According to DFT-PBE, Zn$_2$SSe (R3m, rhombohedral) (uniaxial strain ∥ [0001]: +0.8%) has an energy relative to the unstrained structure of 0.427 meV atom⁻¹ and a uniaxial stress (tension positive) of 0.715 GPa.
According to MACE-MPA-0 (machine-learned potential), 6H-SiC (P63mc) (started as P63mc (form 1)) has a formation energy from the elements of -0.28 eV atom⁻¹. Experiment gives it a formation enthalpy of -65.2 kJ/mol (6H, 298 K).
According to DFT-PBE, ZrTiSe$_4$ (Pmmn, orthorhombic) has a V/N of 28.8 Å^3/atom. In the lab, ZrTiSe4 (P2/m) shows a volume of 23.13 Å³/atom (diffraction).
According to PBE+D3, Al$_2$AsP (R3m, rhombohedral) has a C$_{13}$ of 38.26 GPa, a C$_{33}$ of 151.9 GPa and a C$_{44}$ of 38.17 GPa.